DFT results

Crystal & Space group & Method & Computed bandgap energy [eV] & lab value \\
\hline
Y$_{3}$InS$_{6}$ & R3 & HSE & 2.86 & - \\
half-Heusler TaIrGe & - & MN12-L & 1.10 & band gap = 1.64 eV (cubic half-Heusler (LiAlSi-type), ceramic, 300 K, UV-vis diffuse reflectance) \\